{"formula": "Bi2SSeTe", "sg": "#11", "xc": "PET-OMat-S+D3(BJ) (machine-learned potential)", "G_H [GPa]": 16.16, "Young's modulus (Voigt–Reuss–Hill average) [GPa]": 41.27, "Poisson's ratio ν_H in the Hill approximation": 0.277}
{"formula": "Na2Mg2SbBi", "sg": "#99", "xc": "PET-OMat-S (machine-learned potential)", "G_H [GPa]": 12.54, "Young's modulus (Voigt–Reuss–Hill average) [GPa]": 32.18, "elastic constant C11 [GPa]": 52.93, "elastic constant C12 [GPa]": 7.80, "elastic constant C13 [GPa]": 14.66, "elastic constant C33 [GPa]": 42.87}
{"formula": "BaSi2", "sg": "P4332", "xc": "PET-OMAD-S (machine-learned potential)", "G_H [GPa]": 33.25, "Young's modulus (Voigt–Reuss–Hill average) [GPa]": 81.97, "elastic constant C11 [GPa]": 86.69, "elastic constant C12 [GPa]": 33.34, "elastic constant C44 [GPa]": 38.52, "Poisson's ratio ν_H in the Hill approximation": 0.233}
{"formula": "AgGaSeTe", "sg": "#9", "xc": "DFT-PBEsol", "G_H [GPa]": 18.41, "Young's modulus (Voigt–Reuss–Hill average) [GPa]": 49.60, "Poisson's ratio ν_H in the Hill approximation": 0.347, "polycrystalline longitudinal sound velocity [km/s]": 3.648, "polycrystalline shear wave velocity [km/s]": 1.764}
{"formula": "Mg4Ta2O9", "sg": "#176", "xc": "DFT-PBEsol", "G_H [GPa]": 66.07, "Young's modulus (Voigt–Reuss–Hill average) [GPa]": 169.0, "elastic constant C11 [GPa]": 272.5, "elastic constant C12 [GPa]": 114.5, "elastic constant C13 [GPa]": 58.73}
{"formula": "SrRhAl4Si2", "sg": "#123", "xc": "PET-OMAD-S (machine-learned potential)", "G_H [GPa]": 49.46, "Young's modulus (Voigt–Reuss–Hill average) [GPa]": 123.8, "elastic constant C11 [GPa]": 138.3, "elastic constant C12 [GPa]": 50.68, "elastic constant C13 [GPa]": 57.24, "elastic constant C33 [GPa]": 142.4}
{"formula": "La3Tl3S3Te2Se", "sg": "#8", "xc": "PET-OMat-S (machine-learned potential)", "G_H [GPa]": 14.82, "Young's modulus (Voigt–Reuss–Hill average) [GPa]": 37.69, "highest Γ-point phonon frequency of the simulation cell [cm-1]": 216.1, "energy of mixing ΔE_mix (reference states: LaTlSSe and LaTlSTe, both in space group R3m) [meV/atom]": 1.104, "Poisson's ratio ν_H in the Hill approximation": 0.272, "polycrystalline longitudinal sound velocity [km/s]": 2.792}
{"formula": "BaInAlTe4", "sg": "P4/nbm", "xc": "MACE-MPA-0 (machine-learned potential)", "G_H [GPa]": 12.03, "Young's modulus (Voigt–Reuss–Hill average) [GPa]": 29.60, "elastic constant C11 [GPa]": 28.15, "elastic constant C12 [GPa]": 10.01, "elastic constant C13 [GPa]": 10.10, "elastic constant C33 [GPa]": 54.42}
{"formula": "KRbAuBr3Cl", "sg": "Pm", "xc": "PET-MAD-S 1.6 (machine-learned potential)", "G_H [GPa]": 7.57, "Young's modulus (Voigt–Reuss–Hill average) [GPa]": 18.97, "highest Γ-point phonon frequency of the simulation cell [cm-1]": 230.1, "energy of mixing ΔE_mix (reference states: Rb2AuBr3Cl and K2AuBr3Cl, both in space group Amm2) [meV/atom]": 0.881, "Poisson's ratio ν_H in the Hill approximation": 0.254, "polycrystalline longitudinal sound velocity [km/s]": 2.364}
{"formula": "Ba4AsBr4Cl", "sg": "#71", "xc": "PET-OMat-S (machine-learned potential)", "G_H [GPa]": 10.00, "Young's modulus (Voigt–Reuss–Hill average) [GPa]": 25.35, "highest Γ-point phonon frequency of the simulation cell [cm-1]": 145.4, "energy of mixing ΔE_mix (reference states: Ba4AsBr5 and Ba4AsCl5, both in space group Immm) [meV/atom]": 6.920, "Poisson's ratio ν_H in the Hill approximation": 0.268, "polycrystalline longitudinal sound velocity [km/s]": 2.812}
{"formula": "ordered AlTlS0.5Se1.5", "sg": "#156", "xc": "PET-OMAD-S (machine-learned potential)", "G_H [GPa]": 27.08, "Young's modulus (Voigt–Reuss–Hill average) [GPa]": 69.80, "elastic constant C11 [GPa]": 91.85, "elastic constant C12 [GPa]": 37.25, "elastic constant C13 [GPa]": 34.79, "elastic constant C33 [GPa]": 98.88}
{"formula": "Ti5NbCN5", "sg": "#156", "xc": "SevenNet-0 (machine-learned potential)", "G_H [GPa]": 128.4, "Young's modulus (Voigt–Reuss–Hill average) [GPa]": 334.4, "elastic constant C11 [GPa]": 448.7, "elastic constant C12 [GPa]": 183.3, "elastic constant C13 [GPa]": 219.9, "elastic constant C33 [GPa]": 389.0}
{"formula": "ordered MnAs1.5P2.5", "sg": "#1", "xc": "SevenNet-l3i5 (machine-learned potential)", "G_H [GPa]": 38.79, "Young's modulus (Voigt–Reuss–Hill average) [GPa]": 103.3, "highest Γ-point phonon frequency of the simulation cell [cm-1]": 439.9, "Poisson's ratio ν_H in the Hill approximation": 0.331, "polycrystalline longitudinal sound velocity [km/s]": 5.526, "polycrystalline shear wave velocity [km/s]": 2.778}
{"formula": "CdHg6Se5Te2", "sg": "#160", "xc": "DFT-PBEsol", "G_H [GPa]": 14.09, "Young's modulus (Voigt–Reuss–Hill average) [GPa]": 38.49, "elastic constant C11 [GPa]": 71.68, "elastic constant C12 [GPa]": 38.37, "elastic constant C13 [GPa]": 33.58, "elastic constant C33 [GPa]": 77.04}
{"formula": "ordered Sr0.5Ca0.5RuSi0.25Ge0.75", "sg": "#107", "xc": "PET-OMAD-S (machine-learned potential)", "G_H [GPa]": 36.89, "Young's modulus (Voigt–Reuss–Hill average) [GPa]": 90.02, "highest Γ-point phonon frequency of the simulation cell [cm-1]": 373.1, "energy of mixing ΔE_mix (reference states: SrCaRu2Ge2 and SrCaRu2Si2, both in space group P4mm) [meV/atom]": -4.647, "Poisson's ratio ν_H in the Hill approximation": 0.220, "polycrystalline longitudinal sound velocity [km/s]": 4.162}
{"formula": "In4PAs3", "sg": "Pm", "xc": "DFT-PBEsol", "G_H [GPa]": 26.66, "Young's modulus (Voigt–Reuss–Hill average) [GPa]": 69.30, "Poisson's ratio ν_H in the Hill approximation": 0.299, "Vickers hardness (empirical model) [GPa]": 4.026, "polycrystalline longitudinal sound velocity [km/s]": 4.155, "polycrystalline shear wave velocity [km/s]": 2.223}
{"formula": "ordered Cd0.5Zn0.5SiSb0.5P1.5", "sg": "#1", "xc": "SevenNet-l3i5 (machine-learned potential)", "G_H [GPa]": 25.83, "Young's modulus (Voigt–Reuss–Hill average) [GPa]": 68.31, "highest Γ-point phonon frequency of the simulation cell [cm-1]": 421.8, "energy of mixing ΔE_mix (reference states: CdZnSi2P4 and CdZnSi2Sb4, both in space group I-4) [meV/atom]": 26.10, "Poisson's ratio ν_H in the Hill approximation": 0.322, "polycrystalline longitudinal sound velocity [km/s]": 4.887}
{"formula": "Ti3Rh2CoAl3", "sg": "#189", "xc": "MACE-MPA-0 (machine-learned potential)", "G_H [GPa]": 61.85, "Young's modulus (Voigt–Reuss–Hill average) [GPa]": 164.3, "elastic constant C11 [GPa]": 253.5, "elastic constant C12 [GPa]": 138.7, "elastic constant C13 [GPa]": 119.5, "elastic constant C33 [GPa]": 195.3}
{"formula": "V4Au", "sg": "#87", "xc": "PET-OMAD-S (machine-learned potential)", "G_H [GPa]": 70.55, "Young's modulus (Voigt–Reuss–Hill average) [GPa]": 188.0, "elastic constant C11 [GPa]": 279.5, "elastic constant C12 [GPa]": 137.4, "elastic constant C13 [GPa]": 147.8, "elastic constant C33 [GPa]": 255.7}
{"formula": "HgCd3S2Se2", "sg": "Pmm2", "xc": "MACE-MPA-0 (machine-learned potential)", "G_H [GPa]": 13.25, "Young's modulus (Voigt–Reuss–Hill average) [GPa]": 36.09, "Poisson's ratio ν_H in the Hill approximation": 0.362, "polycrystalline longitudinal sound velocity [km/s]": 3.323, "polycrystalline shear wave velocity [km/s]": 1.546, "θ_D^el [K]": 169.8}
{"formula": "AgSbS", "sg": "#31", "xc": "PET-OMat-S (machine-learned potential)", "G_H [GPa]": 10.73, "Young's modulus (Voigt–Reuss–Hill average) [GPa]": 30.26, "Poisson's ratio ν_H in the Hill approximation": 0.410, "polycrystalline longitudinal sound velocity [km/s]": 3.390, "polycrystalline shear wave velocity [km/s]": 1.326, "θ_D^el [K]": 155.8}
{"formula": "ordered Ti0.75Hf0.25Zn", "sg": "#123", "xc": "DFT-PBEsol", "G_H [GPa]": 51.94, "Young's modulus (Voigt–Reuss–Hill average) [GPa]": 137.1, "elastic constant C11 [GPa]": 150.3, "elastic constant C12 [GPa]": 114.2, "elastic constant C13 [GPa]": 114.8, "elastic constant C33 [GPa]": 152.2}
{"formula": "ordered Sn0.25Ge0.25Si0.5O2", "sg": "#65", "xc": "PET-OMat-S (machine-learned potential)", "G_H [GPa]": 134.9, "Young's modulus (Voigt–Reuss–Hill average) [GPa]": 337.1, "Poisson's ratio ν_H in the Hill approximation": 0.249, "polycrystalline longitudinal sound velocity [km/s]": 8.613, "polycrystalline shear wave velocity [km/s]": 4.976, "θ_D^el [K]": 775.5}
{"formula": "ScSb3Se6", "sg": "#160", "xc": "PET-OMat-S+D3(BJ) (machine-learned potential)", "G_H [GPa]": 18.45, "Young's modulus (Voigt–Reuss–Hill average) [GPa]": 47.32, "elastic constant C11 [GPa]": 74.45, "elastic constant C12 [GPa]": 27.17, "elastic constant C13 [GPa]": 22.51, "elastic constant C33 [GPa]": 44.68}
{"formula": "Cs2AgAuTe2", "sg": "#187", "xc": "N12", "G_H [GPa]": 13.92, "Young's modulus (Voigt–Reuss–Hill average) [GPa]": 35.23, "elastic constant C11 [GPa]": 62.16, "elastic constant C12 [GPa]": 28.57, "elastic constant C13 [GPa]": 8.78, "elastic constant C33 [GPa]": 30.77}
{"formula": "CaLaAu4", "sg": "#44", "xc": "PET-OMat-S (machine-learned potential)", "G_H [GPa]": 11.36, "Young's modulus (Voigt–Reuss–Hill average) [GPa]": 32.27, "Poisson's ratio ν_H in the Hill approximation": 0.420, "polycrystalline longitudinal sound velocity [km/s]": 2.701, "polycrystalline shear wave velocity [km/s]": 1.002, "θ_D^el [K]": 118.0}
{"formula": "InAlS2", "sg": "C2/c", "xc": "SG4", "G_H [GPa]": 11.50, "Young's modulus (Voigt–Reuss–Hill average) [GPa]": 29.77, "Poisson's ratio ν_H in the Hill approximation": 0.294, "polycrystalline longitudinal sound velocity [km/s]": 3.243, "polycrystalline shear wave velocity [km/s]": 1.751}
{"formula": "CoNiFe", "sg": "#44", "xc": "EAM (force field)", "G_H [GPa]": 54.39, "Young's modulus (Voigt–Reuss–Hill average) [GPa]": 146.1, "Poisson's ratio ν_H in the Hill approximation": 0.343, "polycrystalline longitudinal sound velocity [km/s]": 5.158, "polycrystalline shear wave velocity [km/s]": 2.519, "θ_D^el [K]": 376.5, "experimental value": "CoNiFe (alloy, Fm-3m): shear modulus 65 GPa (isotropic average from single-crystal sound velocities), Young's modulus 174 GPa (isotropic average from single-crystal sound velocities); CoNiFe (Fm-3m): Poisson's ratio 0.35 (polycrystal)"}
{"formula": "lanthanum silver oxysulfide", "sg": "#67", "xc": "DFT-PBEsol", "G_H [GPa]": 25.21, "Young's modulus (Voigt–Reuss–Hill average) [GPa]": 68.42, "Poisson's ratio ν_H in the Hill approximation": 0.357, "polycrystalline longitudinal sound velocity [km/s]": 4.183, "polycrystalline shear wave velocity [km/s]": 1.974}
{"formula": "ordered Hf0.5Zr0.5S1.5Se0.5", "sg": "#8", "xc": "rVV10", "G_H [GPa]": 23.95, "Young's modulus (Voigt–Reuss–Hill average) [GPa]": 59.29, "Poisson's ratio ν_H in the Hill approximation": 0.238, "hole conductivity effective mass (directional harmonic mean) [m₀]": 0.426}
{"formula": "Pt4InSn7", "sg": "P-43m", "xc": "DFT (r2SCAN)", "G_H [GPa]": 33.90, "Young's modulus (Voigt–Reuss–Hill average) [GPa]": 91.95, "highest Γ-point phonon frequency of the simulation cell [cm-1]": 178.5, "Poisson's ratio ν_H in the Hill approximation": 0.356, "polycrystalline longitudinal sound velocity [km/s]": 3.781, "polycrystalline shear wave velocity [km/s]": 1.787}
{"formula": "Sc4Zn3Ga", "sg": "#166", "xc": "PET-MAD-S 1.6 (machine-learned potential)", "G_H [GPa]": 41.93, "Young's modulus (Voigt–Reuss–Hill average) [GPa]": 105.6, "elastic constant C11 [GPa]": 144.1, "elastic constant C12 [GPa]": 46.35, "elastic constant C13 [GPa]": 31.35, "elastic constant C33 [GPa]": 150.8}